Computed values

Within PBE, a neutral N monovacancy in Al6C3N2 in R-3m (33-atom cell) is found to have a mean outward NN displacement Δr around the defect of 0.064 Å and a largest displacement magnitude among host-lattice atoms of 0.220 Å. WC-type tantalum nitride was studied in SevenNet-l3i5 (machine-learned potential), where its atomic volume equals 11.0 Å^3/atom. Measurements on TaN (P-6m2) find a volume of 10.78 Å³/atom (diffraction). Within LDA, SSe5Sn3 in R3 is found to have a calculated lowest direct bandgap of 0.662 eV. Measurements on SSe5Sn3 (alloy, P-3m1) find an optical gap of 1.41 eV (300 K, piezoreflectance). Within LDA, Mn2HfTiO6 in R3 is found to have a highest spin moment of any atom of 4.041 μB.